| formula | symmetry | system | theory | remark | result | lab value |
|---|---|---|---|---|---|---|
| Al6N2P3As | P3m1, No. 156 | - | AK13 | - | calculated bandgap 0.5 eV | - |
| Pd3CaGe | Imma, No. 74 | - | r²SCAN | - | bulk modulus B 63 GPa | - |
| cesium hexabromoplatinate | Fm-3m, No. 225 | fixed Cs2NpBr6 cell | PBEsol | - | G_VRH 3.97 GPa; VRH-averaged elastic modulus E 9.47 GPa; elastic constant C11 9.98 GPa; elastic constant C12 2.73 GPa; elastic constant C44 4.21 GPa | - |
| AlGaNSb | Pmc21, No. 26 | - | PBEsol | without LO-TO splitting | highest-frequency Γ mode without LO–TO splitting 723 cm^-1 | - |
| Pb6Cd4Se4TeS5 | Pm | -4.5% uniaxial strain along [100], other dimensions held | HSE06 | - | average distance from each atom to its closest neighbor 2.840 angstrom; minimum first-shell coordination distance d_min of Cd 2.619 angstrom; longest Cd–X distance (X = first-shell neighbor) 2.969 angstrom | - |
| ZrHf3S3Se5 | Cm, No. 8 | - | HSE06+D3(BJ) | - | calculated bandgap 1.2 eV | - |
| AlAgHBr3 | P1, No. 1 | - | HSE06 | - | calculated smallest direct gap 5.216 eV | - |
| Nb2NiLaO7Br | P4/mmm, No. 123 | - | PET-OMat-S (machine-learned potential) | - | volume per atom 15 A^3/atom | - |
| Ga2Mn2Y | I4/mmm, No. 139 | - | PBEsol | not the ground state | volume per atom 17 A^3/atom | - |
| Al4Au3La2Ge | P-4m2, No. 115 | - | PET-OMat-S (machine-learned potential) | - | minimum optical phonon frequency ω_min at the Γ point (imaginary modes negative) 18.04 cm^-1 | - |
| CuPtBa2Sb2 | P-6m2, No. 187 | biaxially strained by +3% in the (0001) plane | r²SCAN | - | unit cell dimension a 4.707 angstrom; lattice parameter c 9.636 angstrom; crystal density 6.978 g cm⁻³; average distance from each atom to its closest neighbor 3.014 angstrom; minimum first-shell coordination distance d_min of Cu 2.717 angstrom; longest Cu–X distance (X = first-shell neighbor) 2.717 angstrom | - |
| SnIn2Br2I4 | C2/m, No. 12 | - | HSE06 | - | calculated bandgap 1.1 eV | - |
| ZnCdTe2 | Amm2, No. 38 | - | LDA | - | DOS within ~0.2 eV of E_F 0.294 states/eV per atom; ⟨v_F⟩ 5.650 10⁵ m/s | - |
| Co3PtNb2 | R-3m, No. 166 | [1-100] axis strained uniaxially by +1% | r²SCAN | - | DOS within ~0.2 eV of E_F 1.397 states/eV per atom; strain energy 1.313 meV/atom; stress along the uniaxial loading direction (positive for tension) 3.179 GPa | - |
| CSi5 | C222, No. 21 | under biaxial strain of +4.5% in the (010) plane, other dimensions fixed | GFN1-xTB (tight binding) | - | strain energy 51.28 meV/atom; average in-plane stress (σ_xx + σ_yy)/2 (tensile > 0) 9.150 GPa | - |
| Ga2Sb2Se3Te3 | P2/m, No. 10 | - | r²SCAN | - | DOS within ~0.2 eV of E_F 0.399 states/eV per atom | - |
| PtFeSi | P63/mmc, No. 194 | - | PBEsol+DMFT | - | largest long-lived d-shell local moment in the paramagnetic state 1.794 μ_B; highest instantaneous on-site magnetic moment of the d electrons 2.307 μ_B; QP mass enhancement 3.534 | - |
| Sc4Po3Te | Pm-3m, No. 221 | - | PBEsol | - | minimum optical phonon frequency ω_min at the Γ point (imaginary modes negative) -58.97 cm^-1 | - |
| GaPt2Mg | Fm-3m, No. 225 | - | MS1 | - | volume per atom 15 A^3/atom | - |
| Ga6Zn6Fe | C2/m, No. 12 | - | LDA | - | DOS within ~0.4 eV of E_F 0.468 states/eV per atom; degree of spin polarisation around E_F -7.77 %; maximum local spin moment 0.327 μ_B | - |
| Ti4PdCu | P4/mmm | on the lattice of Zr4PdCu | r²SCAN | - | bulk modulus B 40 GPa | - |
| NiSr2TeO6 | I4/m, No. 87 | - | r²SCAN | not the ground state | ΔE_f -2.2 eV atom⁻¹ | - |
| SnAg6SO8 | I41/amd, No. 141 | - | r²SCAN | - | unit cell dimension a 7.077 angstrom; lattice parameter c 18.58 angstrom; crystal density 6.609 g cm⁻³; average distance from each atom to its closest neighbor 1.916 angstrom; minimum first-shell coordination distance d_min of S 1.483 angstrom; longest S–X distance (X = first-shell neighbor) 1.483 angstrom | - |
| ZnCaBaS3 | Cmcm, No. 63 | - | LDA | - | calculated bandgap 2.0 eV | - |
| ScSe3 | Cmcm, No. 63 | [010] axis strained uniaxially by +1.2% | r²SCAN+D3(BJ) | - | volume per atom 21 A^3/atom | - |
| cubic perovskite cesium lead chloride | - | - | vdW-DF-C09 | - | volume per atom 35 A^3/atom | volume 35.22 Å³/atom (diffraction) |
| Ni3Ge | Fm-3m | - | PBEsol | - | ΔE_f -0.3 eV atom⁻¹ | Ni3Ge (Pm-3m): formation enthalpy -117 kJ/mol |
| Ga5AsSb4 | I-4 | +0.75% biaxial strain in the (110) plane | r²SCAN | - | strain energy 0.963 meV/atom; average in-plane stress (σ_xx + σ_yy)/2 (tensile > 0) 0.823 GPa | - |
| C8H2F4O4 | C2/m, No. 12 | - | HSE06+D3(BJ) | - | calculated bandgap 5.2 eV | - |
| Sr2Au2PAs | P-6m2 | +2.4% uniaxial strain along [11-20] | r²SCAN | - | unit cell dimension a 4.420 angstrom; lattice parameter c 8.479 angstrom; crystal density 7.694 g cm⁻³; average distance from each atom to its closest neighbor 2.788 angstrom; minimum first-shell coordination distance d_min of Sr 3.265 angstrom; longest Sr–X distance (X = first-shell neighbor) 3.378 angstrom | - |
| NbZrHf2S8 | P3m1, No. 156 | [1-100] axis strained uniaxially by +1.6% | r²SCAN+D3(BJ) | - | volume per atom 22 A^3/atom | - |
| MnAg2TeO6 | R3, No. 146 | - | mBEEF | - | magnetic moment 0.3 Bohr magnetons per atom | - |